The (11$\bar{2}$0) face of hexagonal B$_2$GeNb$_4$Sn (P$\bar{6}$m2, #187) (t$_{film}$ = 8.2 Å) was studied in hybrid DFT (HSE06), where its density of states within about 0.2 eV of the Fermi level equals 0.328 states/eV per atom.
The (100) face of tetragonal BaCuSi (P4/nmm, #129) (t$_{film}$ = 8.3 Å) was studied in rev-vdW-DF2 (remark: doubtful), where its density of states within about 0.2 eV of the Fermi level equals 0.431 states/eV per atom.
The (10-10) surface of Ta2C (P-31m) (10.9 Å film) was studied in DFT (PBEsol), where its density of states within about 0.2 eV of the Fermi level equals 0.554 states/eV per atom.
The (001) face of orthorhombic MgNiTb (Cmcm, #63) (t$_{film}$ = 7.9 Å) was studied in DFT (PBEsol), where its density of states within about 0.2 eV of the Fermi level equals 2.979 states/eV per atom, its spin polarisation near the Fermi level equals -72.67 % and its largest spin moment on one atom equals 5.893 μB.
Within DFT (r2SCAN), the (101) face of tetragonal Ge$_3$Nb$_4$Ti (I4/mcm, #140) (t$_{film}$ = 9.0 Å) is found to have a density of states within about 0.2 eV of the Fermi level of 0.647 states/eV per atom.
Within hybrid DFT (HSE06), a (11-20) film of SrAl2H2 (about 14 Å thick, with Cl for the outermost H) is found to have a density of states within about 0.2 eV of the Fermi level of 0.158 states/eV per atom.
hexagonal GeLaRh (P6$_3$/mmc, #194) was studied in optB88-vdW, where its density of states within about 0.2 eV of the Fermi level equals 0.900 states/eV per atom.
Within DFT (r2SCAN), the (100) face of tetragonal LaNiRhSbSn (P4/nmm, #129) (t$_{film}$ = 6.6 Å) (remark: doubtful) is found to have a density of states within about 0.2 eV of the Fermi level of 0.687 states/eV per atom.
Within DFT (r2SCAN), tetragonal Co$_2$LaP$_2$ (P4/nmm, #129) is found to have a density of states within about 0.2 eV of the Fermi level of 0.508 states/eV per atom, a spin polarisation near the Fermi level of -4.61 % and a largest spin moment on one atom of 0.949 μB. When Co2LaP2 (tetragonal, I4/mmm) is measured, the ordered moment is 0.4 μB (for Co).
Within HISS, the (110) face of tetragonal Mg$_4$Sn$_3$Zn (P4/mmm, #123) (t$_{film}$ = 11.3 Å) is found to have a density of states within about 0.2 eV of the Fermi level of 0.351 states/eV per atom.
The (101) surface of Nb5WMo4 (P4/mmm) (12.5 Å film) was studied in DFT (PBEsol) (remark: doubtful), where its density of states within about 0.2 eV of the Fermi level equals 0.908 states/eV per atom.
tetragonal MgNd$_2$Ni$_2$ (P4/mbm, #127) was studied in DFT (r2SCAN), where its density of states within about 0.2 eV of the Fermi level equals 0.932 states/eV per atom, its spin polarisation near the Fermi level equals 28.62 % and its largest spin moment on one atom equals 3.200 μB.
Within HSEsol, the (001) face of monoclinic NiS$_4$V$_2$ (C2/m, #12) (t$_{film}$ = 15.6 Å) is found to have a density of states within about 0.2 eV of the Fermi level of 0.412 states/eV per atom.
trigonal CrMo$_2$N$_4$V (P3m1, #156) was studied in DFT (PBEsol), where its density of states within about 0.2 eV of the Fermi level equals 0.414 states/eV per atom, its shear modulus (Hill average) equals 255.0 GPa, its Young's modulus (Hill average) equals 622.9 GPa, its elastic constant C11 equals 661.1 GPa, its elastic constant C12 equals 185.7 GPa and its elastic constant C13 equals 213.4 GPa.
The (001) surface of NiFe2Se4 (C2/m) (5.2 Å film) was studied in DFT (PBEsol), where its density of states within about 0.2 eV of the Fermi level equals 0.724 states/eV per atom, its spin polarisation near the Fermi level equals 0.29 % and its largest spin moment on one atom equals 0.194 μB.
Within hybrid DFT (HSE06), rhombohedral GaRhSr$_2$ (R3m, #160) is found to have a density of states within about 0.2 eV of the Fermi level of 0.581 states/eV per atom.
The (001) face of orthorhombic InPt$_3$Rh (Cmcm, #63) (t$_{film}$ = 5.9 Å) was studied in hybrid DFT (HSE06) (remark: doubtful), where its density of states within about 0.2 eV of the Fermi level equals 0.622 states/eV per atom.
Within rev-vdW-DF2, the (11-20) surface of Ti4GaSn (P-6m2) (6.9 Å film) is found to have a density of states within about 0.2 eV of the Fermi level of 1.254 states/eV per atom.
The (101) face of tetragonal S$_4$ScY$_4$ (I4/m, #87) (t$_{film}$ = 9.1 Å) was studied in HISS, where its density of states within about 0.2 eV of the Fermi level equals 0.496 states/eV per atom.
A (111)-cut slab of Nb (niobium) (roughly 11 angstroms thick) was studied in DFT (PBEsol), where its density of states within about 0.2 eV of the Fermi level equals 0.865 states/eV per atom.
Within optB88-vdW, the (100) face of monoclinic Ca$_2$Cu$_9$Sr (C2/m, #12) (t$_{film}$ = 8.4 Å) (remark: doubtful: the k-mesh, or the interpolation on it, may be too coarse) is found to have a density of states within about 0.2 eV of the Fermi level of 0.384 states/eV per atom.
The (001) face of tetragonal GaGeMn (I4/mmm, #139) (t$_{film}$ = 17.2 Å) was studied in DFT (PBEsol), where its density of states within about 0.2 eV of the Fermi level equals 0.669 states/eV per atom, its spin polarisation near the Fermi level equals -33.99 % and its largest spin moment on one atom equals 2.038 μB.
Within DFT (r2SCAN), the (001) face of orthorhombic Ag$_3$CaSr (Cmcm, #63) (t$_{film}$ = 9.3 Å) is found to have a density of states within about 0.2 eV of the Fermi level of 0.479 states/eV per atom.
Ba2ZnAl2 (Immm) was studied in vdW-DF, where its density of states within about 0.2 eV of the Fermi level equals 0.832 states/eV per atom.